DFT results

Crystal	Symmetry	System	Functional	Remark	Result	experiment
tetragonal Ni6Zn2N	No. 123	-	r²SCAN	-	mean density of states in a window of roughly ±0.2 eV centred on EF 0.680 states/eV per atom	-
monoclinic Pb5Si3	No. 8	in the Sn5Si3 lattice	PBEsol	without LO-TO splitting	highest phonon wavenumber at q = 0 (without LO–TO splitting) 340 cm-1	-
cubic NiAgIn	No. 216	-	PBEsol	without LO-TO splitting	highest phonon wavenumber at q = 0 (without LO–TO splitting) 205 cm-1	-
tetragonal Ru3InSi2	No. 123	-	PET-MAD-S 1.6 (machine-learned potential)	-	mean atomic volume 13.8 Å^3/atom	-
WC-type ZrTe	-	(10-10)-plane biaxial strain: +2.4%, cell clamped out of plane	PET-OMat-S (machine-learned potential)	-	E_strain 21.14 meV per atom; average in-plane stress (tensile positive) 5.541 GPa	-
trigonal RbKZn2P2	No. 164	-	optB86b-vdW	-	directional harmonic mean hole mass ⟨1/mh*⟩⁻¹ 0.179 m_0	-
orthorhombic La2CP3	No. 44	in the La2B3C lattice	PET-OMAD-S (machine-learned potential)	without LO-TO splitting	highest phonon wavenumber at q = 0 (without LO–TO splitting) 1335 cm-1	-
Cs2SnP2	Ibam	-	MACE-MPA-0+D3(BJ) (machine-learned potential)	-	mean atomic volume 36.1 Å^3/atom	-
cubic LaPd4Zn	No. 216	-	PBEsol	-	directionally averaged bare plasma frequency 3.986 eV; orientationally averaged ρλ figure of merit 15.73 10⁻¹⁶ Ω m²; Poisson's ratio (Hill) 0.401; polycrystalline longitudinal sound velocity 4.195 km s⁻¹; polycrystalline transverse sound velocity 1.709 km s⁻¹; Debye temperature derived from elastic moduli 221.3 K	-
AlB2-type YSi2	-	+1.6% [0001] uniaxial strain, lateral dimensions fixed	HSE06	-	lowest zone-centre optic mode frequency (negative when imaginary) 99.81 cm-1	-
orthorhombic MgAl2O4	No. 63	under uniaxial strain of +0.75% in the [100] direction	r²SCAN	-	cell length a 2.796 Å; lattice parameter b 9.167 Å; unit cell dimension c 9.358 Å; D_calc 3.939 g/cm3; mean NN distance 1.902 Å; shortest center-to-vertex distance in the O coordination polyhedron 1.836 Å	MgAl2O4 (Cmcm): a = 2.79, b = 9.213, c = 9.397 Å (single crystal, single-crystal X-ray diffraction, on the paper's own axes); unstrained MgAl2O4 (Fd-3m): density = 3.6 g/cm³
orthorhombic BaPdTe	No. 63	-	r²SCAN	-	mean atomic volume 29.4 Å^3/atom	-
cubic In4PTe3	No. 221	-	HSE06	doubtful: it includes the strain energy of another functional's geometry	heat of formation -0.18 eV atom⁻¹	-
InGa2P2Bi	Cm	-	PET-OMAD-S (machine-learned potential)	-	lowest zone-centre optic mode frequency (negative when imaginary) 49.70 cm-1	-
monoclinic ordered In0.5Ga2.5Te2	No. 8	-	MACE-MPA-0 (machine-learned potential)	-	Voigt–Reuss–Hill shear modulus 17.45 GPa; isotropic Young's modulus in the Voigt–Reuss–Hill (VRH) scheme 43.17 GPa; frequency of the highest optical mode at Γ in the computed cell 134.8 cm-1; excess enthalpy over a mechanical mixture of R-3m In3Te2 and R-3m Ga3Te2 6.283 meV per atom; Poisson's ratio (Hill) 0.237; polycrystalline longitudinal sound velocity 2.894 km s⁻¹	-
rhombohedral Pt3Sn2S2	No. 166	-	SG4	-	heat of formation -0.38 eV atom⁻¹	-
tetragonal MnPtO4	No. 109	-	r²SCAN	-	mean atomic volume 10.0 Å^3/atom	-
rhombohedral LiMn2IO6	No. 146	-	r²SCAN	-	calculated band gap 1.08 eV	-
orthorhombic HfNbN	No. 65	-	PBEsol	-	mean atomic volume 14.2 Å^3/atom	-
Y2PdAg	P4/mmm	-2% biaxial strain in the (110) plane	PBEsol	-	mean atomic volume 21.4 Å^3/atom	-
tetragonal W3TaSi8	No. 123	-	PET-OMAD-S (machine-learned potential)	-	elastic modulus C44 163.6 GPa; Poisson's ratio (Hill) 0.197; polycrystalline longitudinal sound velocity 6.502 km s⁻¹; polycrystalline transverse sound velocity 3.993 km s⁻¹; Debye temperature derived from elastic moduli 549.4 K	-
HgO2	Pa-3	-	PBEsol	-	mean atomic volume 13.8 Å^3/atom	HgO2 (Pbca): volume = 14.62 Å³/atom (diffraction)
orthorhombic InAlPAs	No. 25	-2.4% (010) biaxial strain	PBEsol on HSE06 bands + SOC	-	isotropically averaged electron mobility μe at 300 K 452.2 cm2/V·s; average in-plane electron mobility at 300 K (strain plane) 503.6 cm2/V·s; out-of-plane electron mobility at 300 K under in-plane strain 349.4 cm2/V·s; one-third of the trace of the hole mobility tensor at 300 K 333.2 cm2/V·s; μh (strain-plane average, 300 K) 467.2 cm2/V·s; 300 K hole mobility in the direction normal to the strained plane 65.16 cm2/V·s	-
monoclinic Nb3VO10	No. 6	-	HSE06+D3(BJ)	-	effective mass of electrons 1.73 m_0	-